First-principles data

PBEsol predicts that Cs₂FI (space group R3̄m) has a calculated bandgap of 3.45 eV.
PBE predicts that LiAgTa₂Te₆ (space group C2/m) has a calculated bandgap of 0.00 eV.
HSE06@PBE gives the (010) surface plane of AlGa₃N₄ (space group Cm) (film 4.8 angstroms in thickness) a calculated bandgap of 2.54 eV. In experiments on AlGa3N4 (alloy, P63mc), the band gap is 3.95 eV (film, 106 nm, 300 K, spectroscopic ellipsometry).
rev-vdW-DF2 gives Bi₃SbS₂Te₄ (space group Cm) a calculated bandgap of 0.24 eV.
PBE0@PBE gives SnGe₂SiO₈ (space group P2) a calculated bandgap of 4.79 eV.
rVV10 predicts that the (010) surface plane of In₂GaAsSb₂ (space group Imm2) (film 13.5 angstroms in thickness) has a calculated bandgap of 0.00 eV.
r2SCAN+D3(BJ) gives Sn4SSe7 (space group C2) a calculated bandgap of 1.75 eV.
LDA gives WSSe (space group P6̄m2) a calculated bandgap of 0.84 eV. Measurements on WSSe (P3m1) find an optical gap of 1.84 eV (film, 1 layer, photoluminescence band centre).
HSEsol predicts that MoSeTe (space group P6₃mc) has a calculated bandgap of 1.09 eV.
HSE06 predicts that the (110) surface plane of chalcopyrite AgGaTe₂ (film 4.5 angstroms in thickness) has a calculated bandgap of 2.61 eV. Experimentally, bulk AgGaTe2 (chalcopyrite, I-42d) has a band gap of 1.35 eV.
HSE06 predicts that a 2D sheet of Ga₆TeSe₂S₃ has a calculated bandgap of 2.69 eV.
PBE gives the (001) surface plane of monoclinic SrCrO₄ (film 6.9 angstroms in thickness) (remark: doubtful) a calculated bandgap of 2.52 eV. In experiments on bulk SrCrO4 (P21/c), the band gap is 2.44 eV.
r2SCAN+D3(BJ) gives the (0001) surface plane of alpha-quartz SiO₂ (space group P3₂21) (film 7.3 angstroms in thickness) a calculated bandgap of 4.32 eV. When bulk SiO2 (hexagonal, P3121) is measured, the band gap is 8.9 eV (direct).
LDA predicts that the (100) surface plane of SrScSi₄ (space group I4̄m2) (film 4.2 angstroms in thickness) has a calculated bandgap of 0.00 eV.
PBE predicts that Sn₃C₂Ge (space group P3m1) has a calculated bandgap of 0.00 eV.
PBEsol predicts that Zr2Sc2InGa (space group P-6m2) has a calculated bandgap of 0.00 eV.
PBE+D3(BJ) predicts that a sheet of VPBr (space group P3m1) (3 layers) has a calculated bandgap of 0.00 eV.
HSE06 predicts that Bi₄Se₃Te₃ (space group P2/m) has a calculated bandgap of 0.54 eV.
HSE06@PBE predicts that the (010) surface plane of In₂AlPAs₂ (space group Cm) (film 8.2 angstroms in thickness) has a calculated bandgap of 1.93 eV.
HSE03 gives Sn₄Te₃Se (space group Pm3̄m) (remark: doubtful: the step to a band edge, which was taken from another method's bands, may not hold here) a calculated bandgap of 0.00 eV.
HSE06@PBE predicts that a 2D sheet of orthorhombic GeS (space group Pnma) (2-layer slab) has a calculated bandgap of 2.01 eV. In experiments on GeS (Pnma), the band gap is 1.6 eV (nanostructure, 60 layers, absorption edge).
SCAN predicts that TiO₂-II has a calculated bandgap of 3.01 eV. Experimentally, TiO2 (Pbcn) has a band gap of 3.18 eV (powder, nanostructure, valence-loss EELS and UV-VIS diffuse reflectance).
HSE06 predicts that the (112̄0) surface plane of ScAlSb₂ (space group R3m) (film 8.9 angstroms in thickness) (remark: doubtful: the cells may differ in a second way, such as a distortion that only some of them made, so their differences needn't come from the stated change) has a calculated bandgap of 0.85 eV.
r2SCAN+rVV10+SOC predicts that the (001) surface plane of MnP-type PdSi (film 12.2 angstroms in thickness) has a calculated bandgap of 0.00 eV. In experiments on bulk PdSi (B31, Pnma), the band gap is 0 eV (a metal, no gap).